Calculated properties

HSE06 predicts that CuFr5O2Te (P4/mmm) (-3% biaxial strain in the (110) plane) (remark: without LO-TO splitting) has a highest optical phonon frequency at Γ of 619 cm^-1.
r2SCAN+rVV10 predicts that Ge3La2S6 (R3m) (remark: without LO-TO splitting) has a highest optical phonon frequency at Γ of 290 cm^-1.
r²SCAN predicts that MnAgZnIn (P4mm) (-2.25% uniaxial strain along [110], other dimensions held) (remark: without LO-TO splitting) has a highest optical phonon frequency at Γ of 203 cm^-1.
r²SCAN gives titanium(II) telluride (TiTe) (P-6m2) (remark: without LO-TO splitting) a highest optical phonon frequency at Γ of 245 cm^-1.
HSE06 predicts that Sc2MnAuC (P4/mmm) (at 2 GPa) (remark: not the ground state; without LO-TO splitting) has a highest optical phonon frequency at Γ of 662 cm^-1.
HSE06 predicts that lithium vanadium telluride (LiVTe2) (P6_3/mmc) (+1% biaxial strain in the (0001) plane) (remark: without LO-TO splitting) has a highest optical phonon frequency at Γ of 341 cm^-1.
GGA-PBEsol predicts that intermetallic RePt2 (Cmcm) (remark: without LO-TO splitting) has a highest optical phonon frequency at Γ of 194 cm^-1.
r²SCAN gives BaSi6N8O (Imm2) (at 6 GPa) (remark: without LO-TO splitting) a highest optical phonon frequency at Γ of 1186 cm^-1.
HSE06+D3 gives indium(II) sulfide (InS) (R-3m) (remark: without LO-TO splitting) a highest optical phonon frequency at Γ of 297 cm^-1. When InS (Pnnm) is measured, the highest zone-centre phonon is 317.6 cm⁻¹ (single crystal, 300 K, Raman scattering).
SevenNet-0 (machine-learned potential) predicts that B6N5As (Pmm2) (remark: without LO-TO splitting) has a highest optical phonon frequency at Γ of 1104 cm^-1.
GGA-PBEsol predicts that scandium aluminum tantalum oxide (ScAlTa2O8) (P2/m) (remark: without LO-TO splitting) has a highest optical phonon frequency at Γ of 828 cm^-1.
PBEsol+U gives SnCdSSe (P-6m2) (remark: without LO-TO splitting) a highest optical phonon frequency at Γ of 221 cm^-1.
r²SCAN predicts that potassium lithium titanium selenide (K2Li2TiSe4) (C222) (+2.25% shear strain between [100] and [001]) (remark: without LO-TO splitting) has a highest optical phonon frequency at Γ of 449 cm^-1.
r²SCAN gives intermetallic Ti4GaSn (P-6m2) (-3% biaxial strain in the (11-20) plane) (remark: without LO-TO splitting) a highest optical phonon frequency at Γ of 346 cm^-1.
GGA-PBEsol gives intermetallic TaAg2In (F-43m) (remark: without LO-TO splitting) a highest optical phonon frequency at Γ of 158 cm^-1.
r2SCAN+D3(BJ) predicts that tin tungsten molybdenum sulfide (SnWMoS6) (Cm) (-1% uniaxial strain along [010]) (remark: without LO-TO splitting) has a highest optical phonon frequency at Γ of 435 cm^-1.
PET-OMat-S (machine-learned potential) gives intermetallic Ca2PtCu3 (R-3m) (remark: without LO-TO splitting) a highest optical phonon frequency at Γ of 215 cm^-1.
r²SCAN gives RuCuGa2 (P4/mmm) (remark: without LO-TO splitting) a highest optical phonon frequency at Γ of 246 cm^-1.
GGA-PBEsol predicts that K2H6GeO6 (R-3) (on the lattice of K2H6PbO6) (remark: doubtful: it relaxed to a cell whose proportions differ from the given one's by over 8%; without LO-TO splitting) has a highest optical phonon frequency at Γ of 3427 cm^-1.
LDA predicts that AgAl3As2Te2 (P-4m2) (remark: without LO-TO splitting) has a highest optical phonon frequency at Γ of 375 cm^-1.
rVV10 gives ordered AuBr1.5Cl0.5 (Pm) (at 8 GPa) (remark: without LO-TO splitting) a highest optical phonon frequency at Γ of 242 cm^-1.
r²SCAN gives MgZrN2 (R-3m) (at 10 GPa) (remark: without LO-TO splitting) a highest optical phonon frequency at Γ of 675 cm^-1.
HSE06 predicts that MoSi2-type Au2Al (remark: without LO-TO splitting) has a highest optical phonon frequency at Γ of 198 cm^-1.
MACE-MPA-0 (machine-learned potential) predicts that TaNb4CN4 (P3m1) (remark: without LO-TO splitting) has a highest optical phonon frequency at Γ of 545 cm^-1.
GGA-PBEsol gives strontium silver gold germanide (SrAgAuGe2) (I-4m2) (remark: without LO-TO splitting) a highest optical phonon frequency at Γ of 221 cm^-1.
GGA-PBEsol gives intermetallic W3Ga (Pm-3n) (remark: without LO-TO splitting) a highest optical phonon frequency at Γ of 264 cm^-1.
r2SCAN+D3(BJ)-ATM gives strontium calcium arsenide (SrCa2As2) (P-3m1) (-1.2% biaxial strain in the (0001) plane) (remark: without LO-TO splitting) a highest optical phonon frequency at Γ of 230 cm^-1.
HSE06 gives RbIF (I4/mmm) (remark: without LO-TO splitting) a highest optical phonon frequency at Γ of 254 cm^-1.
PET-MAD-S 1.6+D3(BJ) (machine-learned potential) predicts that beta-mercury(II) sulfide (+1% uniaxial strain along [001], other dimensions held) (remark: without LO-TO splitting) has a highest optical phonon frequency at Γ of 156 cm^-1. Measurements on HgS (F-43m) find a highest zone-centre phonon of 177 cm⁻¹ (film, optical spectra).
r²SCAN predicts that ordered TaZrGe0.5Si0.5 (P4mm) (remark: without LO-TO splitting) has a highest optical phonon frequency at Γ of 382 cm^-1.
r2SCAN+rVV10 predicts that NiO2F2 (P-1) (on the lattice of PdO2F2) (remark: without LO-TO splitting) has a highest optical phonon frequency at Γ of 1420 cm^-1.
EAM (force field) predicts that intermetallic Pt3Pd2Cu (P-3m1) (remark: without LO-TO splitting) has a highest optical phonon frequency at Γ of 231 cm^-1.